Compound & Space group & Case & Functional & Result & experimental value \\
\hline
LiSbO2 & C2/c & - & an independent-particle absorption spectrum (r2SCAN+rVV10, shifted to HSE06's gap) & birefringence value (Δn) at λ = 589 nm 0.183; refractive index at 589 nm 2.10; calculated absorption onset relative to the band gap 0.32 eV & - \\
TiTa2O7 & Cm & - & an independent-particle absorption spectrum (r2SCAN, shifted to HSE06's gap) & birefringence value (Δn) at λ = 589 nm 0.056; refractive index at 589 nm 2.17; calculated absorption onset relative to the band gap 0.16 eV & TiTa2O7 (alloy, C2/m): refractive index = 2.29 (at 589 nm, spectroscopic ellipsometry) \\
Rb4MgMoN4 & I222 & - & an independent-particle absorption spectrum (r2SCAN, shifted to HSE06's gap) & birefringence value (Δn) at λ = 589 nm 0.229; refractive index at 589 nm 2.18; calculated absorption onset relative to the band gap 0.23 eV & - \\
MgSn4O2(BO3)2 & P-4 & - & an independent-particle absorption spectrum (r2SCAN, shifted to HSE06's gap) & birefringence value (Δn) at λ = 589 nm 0.109; refractive index at 589 nm 2.14; calculated absorption onset relative to the band gap 0.35 eV & - \\
Wadsley–Roth Nb9O21(PO4) & I-4 & - & an independent-particle absorption spectrum (r2SCAN, shifted to HSE06's gap) & birefringence value (Δn) at λ = 589 nm 0.019; refractive index at 589 nm 2.23; calculated absorption onset relative to the band gap 0.57 eV & - \\
GaO & P63/mmc & - & an independent-particle absorption spectrum (r2SCAN+rVV10, shifted to HSE06's gap) & birefringence value (Δn) at λ = 589 nm 0.134; refractive index at 589 nm 2.32; calculated absorption onset relative to the band gap 0.21 eV & - \\
LuNbN2 & P63/mmc & - & an independent-particle absorption spectrum (r2SCAN+rVV10, shifted to HSE06's gap) & birefringence value (Δn) at λ = 589 nm 0.702; refractive index at 589 nm 5.07; calculated absorption onset relative to the band gap 0.08 eV & - \\
CsPdPtSe3 & C2/m & gap: own, wavelength: 589, thickness: 500 & r2SCAN+rVV10 & birefringence value (Δn) at λ = 589 nm 0.321 & - \\
AgMoO2(AsO4) & Pbca & - & an independent-particle absorption spectrum (r2SCAN, shifted to HSE06's gap) & birefringence value (Δn) at λ = 589 nm 0.194; refractive index at 589 nm 2.19; calculated absorption onset relative to the band gap 0.12 eV & - \\
CsAgSnF6 & P312 & - & an independent-particle absorption spectrum (r2SCAN, shifted to HSE06's gap) & birefringence value (Δn) at λ = 589 nm 0.009; refractive index at 589 nm 1.43; calculated absorption onset relative to the band gap 1.13 eV & - \\
indium monofluoride (InF) & Pbcm & - & an independent-particle absorption spectrum (r2SCAN, shifted to HSE06's gap) & birefringence value (Δn) at λ = 589 nm 0.708; refractive index at 589 nm 3.11; calculated absorption onset relative to the band gap 1.30 eV & - \\
CsRbBr6 & R-3m & - & an independent-particle absorption spectrum (r2SCAN, shifted to HSE06's gap) & birefringence value (Δn) at λ = 589 nm 1.233; refractive index at 589 nm 2.15; calculated absorption onset relative to the band gap 0.22 eV & - \\